Simulation summary

BaCa3S4 in Cmmm, #65
functional: HSE06
theoretical minimum direct energy gap: 3.244 eV

BInN2 in P3m1, #156
functional: RPA@r2SCAN
remark: doubtful: it includes the strain energy of another functional's geometry
ΔH_f: 0.1 eV/atom

LaFe2Ga in P63/mmc
functional: PBEsol
electronic DOS in a window of about ±0.2 eV centered on the Fermi energy: 1.061 states/eV per atom
largest single-site spin moment (m_max): 1.361 Bohr magnetons
local orbital moment on the most magnetic species: 0.032 Bohr magnetons

corundum-type gallium(III) oxide
functional: r2SCAN
electron effective mass m*: 0.25 m₀
experiment: Ga2O3 (alpha (corundum, rhombohedral), R-3c): electron mass 0.316 m_e (film, along c, infrared ellipsometry)

B3CNi8 in P422, #89, under biaxial strain of +1.2% in the (110) plane
functional: PBEsol
atomic volume: 9 Å³ per atom

ScCu in Pm-3m, on the lattice of ScAg
functional: r2SCAN
nearest-neighbor distance averaged over all atoms: 2.960 Å
avg. NN distance at the Cu site (8 neighbors): 2.960 Å

Ga2Mn in P4/mmm, #123
functional: PBEsol
electronic DOS in a window of about ±0.2 eV centered on the Fermi energy: 0.484 states/eV per atom
average v_F: 4.067 10⁵ m/s
DOS spin polarization near E_F: -4.57 %
largest single-site spin moment (m_max): 1.369 Bohr magnetons

In2PbF4 in I4/mmm
functional: evGW0@r2SCAN
threshold energy for strong absorption (10 per micrometer): 3.572 eV
optical reflectivity at a wavelength of 589 nm: 15.56 %
index of refraction at 589 nm: 2.303
extinction coefficient k at 589 nm: 0.000
index of refraction at 193 nm: 1.281
extinction coefficient k at 193 nm: 1.264

Sc3GaAl3P7 in R3m
functional: PET-MAD-S 1.6 (machine-learned potential)
bulk modulus B_0: 73 GPa

Ba3NiO4 in R-3c, #167, +2% strain along the [0001] axis, no transverse cell relaxation
functional: HSE06
theoretical E_g: 3.5 eV

CaInSn in P6_3/mmc, #194, under 2 GPa pressure
functional: LDA
electronic DOS in a window of about ±0.2 eV centered on the Fermi energy: 0.343 states/eV per atom

AgAu2Ca3Tl3 in P-62m, #189, under biaxial strain of +1.5% in the (0001) plane
functional: r2SCAN
theoretical E_g: 0.0 eV

RbKPb2P2 in P3m1
functional: r2SCAN+SOC
ΔH_f: -0.4 eV/atom

AgFPbTe in P4/nmm, #129
functional: SOGGA
lowest Γ-point phonon frequency excluding acoustic modes (imaginary reported as negative): 39.96 cm-1
orientationally averaged electronic relative permittivity ε_r,∞: 12.94
direction-averaged n(0): 3.598

BaBiNaZn in F-43m, #216
functional: r2SCAN
electron effective mass m*: 0.19 m₀

IrMo2O6 in P-3m1, #164
functional: HSE06
remark: not the ground state; without LO-TO splitting
maximum zone-center phonon frequency (no LO-TO splitting): 651 cm-1